First-principles data

compound; symmetry; method; result; lab value
ThHg2; P63/mmc; r²SCAN; "unscreened Drude plasma energy 1.79 eV; lowest unscreened intraband plasma energy over electric-field directions 1.45 eV; lowest plasmon energy 11.94 eV; localised surface plasmon Q factor (−ε_1/ε_2) for 633 nm light 0.21; fraction of incident sunlight absorbed by an opaque specimen 41 %; daylight transmittance of a 10 nm film 21 %"; -
Fe-Ni-Cu compound Fe2NiCu; No. 99; r²SCAN; cell volume per atom 11 Å3/atom; -
Ca2MnRhO6; P21/m; r2SCAN+U; "electric field gradient (EFG) V_zz at manganese nuclei 0.53 ×10²¹ V/m²; Mn quadrupolar asymmetry parameter η_Q 0.77; magnitude of e²qQ/h at the Mn site 4.27 MHz; highest Mn NQR frequency 1.17 MHz; electric field gradient (EFG) V_zz at rhodium nuclei 9.63 ×10²¹ V/m²; Rh quadrupolar asymmetry parameter η_Q 0.36"; -
titanium niobium gallium carbide (Ti2Nb4Ga3C3); No. 15; r²SCAN; "electric field gradient (EFG) V_zz at titanium nuclei 1.02 ×10²¹ V/m²; Ti quadrupolar asymmetry parameter η_Q 0.39; magnitude of e²qQ/h at the Ti site 6.09 MHz; highest Ti NQR frequency 1.28 MHz"; -
ZrRhSi; Pnma; r²SCAN; "CIELAB lightness L* 76; a* 2; b* (CIELAB color) 3; chroma C* 4"; -
Pd-Ag-Au compound PdAg4Au4; No. 139; r²SCAN; "C11 179 GPa; C12 97.8 GPa; C13 122 GPa; C33 160 GPa; C44 54.7 GPa; C66 24.3 GPa"; -
geminite (CuHAsO4·H2O); -; r2SCAN+rVV10; cell volume per atom 10 Å3/atom; volume 10.14 Å³/atom (diffraction)
barium iron sulfide (Ba7Fe6S14); No. 15; r2SCAN+rVV10; "maximum spin moment within an atomic sphere 3.37 μB; energy change from the most favourable altermagnetic order to the most favourable competing order -52 meV per magnetic atom"; -